Simulation summary

Ge₂Si [I-4m2, no. 119] by GLLB-SC -> hole mass (harmonic mean over directions) 0.129 m_e
CrGe₂Si₂W [Amm2, no. 38] by MACE-MPA-0 (machine-learned potential) -> energy of formation -0.1 eV per atom
CdEuP₂Zn [P3m1, no. 156] by DFT (PBEsol) -> calculated band gap 0.0 eV
GeMoSi₃Ti₃ [Pmm2, no. 25], +2.4% isotropic strain within the (100) plane by r2SCAN meta-GGA -> density of states within about 0.2 eV of the Fermi level 0.541 states/eV per atom, mean in-plane stress, positive in tension 4.420 GPa
AlGaIn₂O₆ [R3, no. 146], +0.8% isotropic strain within the (0001) plane by DFT (PBE) -> energy relative to the unstrained cell 1.519 meV/atom, mean in-plane stress, positive in tension 2.952 GPa
AlBaHSi [P3m1, no. 156] by revPBE -> volume 22 Å³ per atom
CuBiTe2 [P3m1] by PET-OMat-S (machine-learned potential) -> energy of formation 0.0 eV per atom [lab value: CuBiTe2 (phase not stated): formation enthalpy = -61.3 kJ/mol (298 K, EMF)]
CoIrNi [P3m1, no. 156] by DFT (PBEsol) (remark: doubtful) -> lattice constant a 2.601 Å, lattice constant c 6.111 Å, density 14.37 g/cm³, mean distance to the nearest neighbour 2.481 Å
indium monosulfide [P-6m2, no. 187], under 1.5 GPa by PBE+D3(BJ) -> enthalpy relative to the C2/m structure 36.35 meV/atom
In5Cl9 [R-3c], at 3 GPa by DFT (PBEsol) -> calculated band gap 2.3 eV
T′-La2PdO4 [I4/mmm], at 4 GPa by PET-OMat-S (machine-learned potential) -> volume 15 Å³ per atom [lab value: La2PdO4 (I4/mmm) at ambient pressure: volume = 14.82 Å³/atom (diffraction)]
CdTe5 [Pmna] by PBEsol+D3(BJ) -> density of states within about 0.4 eV of the Fermi level 0.510 states/eV per atom
BaClSb [Cc, no. 9], [010] axis strained uniaxially by +0.5% by DFT (PBE) -> lattice constant a 9.781 Å, lattice constant b 5.323 Å, lattice constant c 10.01 Å, density 4.274 g/cm³, mean distance to the nearest neighbour 2.986 Å, shortest distance from Ba to its first shell of neighbours 3.321 Å
D022 TaPd3 [I4/mmm] by PET-OMat-S (machine-learned potential) -> volume 16 Å³ per atom [lab value: volume = 15.01 Å³/atom (diffraction)]
InN₆Sc₅ [P2/m, no. 10] by PBEsol0 -> calculated band gap 2.2 eV
KBiTe2 [R-3m] by DFT (PBE) -> calculated smallest direct gap 1.220 eV
AuPt [R-3m, no. 166], -0.8% isotropic strain within the (0001) plane by DFT (PBEsol) -> strain normal to the (0001) plane 0.974 %
Al2AsSb [P-4m2] by DFT (PBEsol) -> hole mass (harmonic mean over directions) 0.192 m_e, shear modulus (Hill average) 33.44 GPa, Young's modulus (Hill average) 85.04 GPa, elastic constant C11 113.5 GPa, elastic constant C12 26.34 GPa
CoIrMoNi [Pmmm, no. 47], shear strain of +3% between the [100] and [001] directions by DFT (PBE) -> density of states within about 0.2 eV of the Fermi level 1.098 states/eV per atom, mean Fermi velocity 2.433 10⁵ m/s
CdSe [Fm-3m] by SCAN -> volume 23 Å³ per atom [lab value: CdSe (P63mc): volume = 28.05 Å³/atom (diffraction)]
GaInO₆Y₂ [P-6m2, no. 187], under 3 GPa by GW (G0W0@PBEsol) -> calculated smallest direct gap 4.047 eV
InAlO3 [R3m] by PBE+D3(BJ) -> lowest optical phonon at the zone centre (negative if imaginary) 179.8 cm⁻¹
AgAsSe₂ [P3m1, no. 156] by DFT (PBEsol) -> energy of formation 0.0 eV per atom [lab value: AgAsSe2 (phase not stated): formation enthalpy = -54.4 kJ/mol (298 K, EMF)]
BST50 [Pm, no. 6], -1.2% isotropic strain within the (001) plane by DFT (PBE) -> longest distance from Ba to its first shell of neighbours 3.062 Å, strain normal to the (001) plane 2.102 %
HfLi₂PbSe₄ [Pmm2, no. 25], under 1 GPa by GLLB-SC (remark: doubtful) -> hole mass (harmonic mean over directions) 0.696 m_e
C₂SiSn [P3m1, no. 156] by PET-OMAD-S (machine-learned potential) -> shear modulus (Hill average) 108.3 GPa, Young's modulus (Hill average) 266.1 GPa, elastic constant C11 314.8 GPa, elastic constant C12 93.62 GPa, elastic constant C13 65.66 GPa, elastic constant C33 390.5 GPa
Ga2B2N3As [Pmm2], at 3 GPa by r2SCAN+rVV10 -> mean electron mass 0.25 electron masses
Al₂GaIn₃N₆ [P3m1, no. 156] by MACE-MPA-0+D3(BJ) (machine-learned potential) -> shear modulus (Hill average) 59.36 GPa, Young's modulus (Hill average) 156.3 GPa, elastic constant C11 228.6 GPa, elastic constant C12 99.56 GPa, elastic constant C13 84.86 GPa, elastic constant C33 284.3 GPa
Co₂In₉K [P6/mmm, no. 191] by vdW-DF -> density of states within about 0.4 eV of the Fermi level 0.488 states/eV per atom
WCoGe [P-62m], no spin by MS2 -> calculated band gap 0.0 eV
BiTe [Fm-3m], +1.5% biaxial strain in the (110) plane by PET-OMAD-S (machine-learned potential) -> volume 33 Å³ per atom [lab value: unstrained BiTe (Fm-3m): volume = 33.85 Å³/atom (diffraction)]
yuanjiangite (AuSn) by PET-OMAD-S (machine-learned potential) (remark: without LO-TO splitting) -> top optical phonon 159 cm⁻¹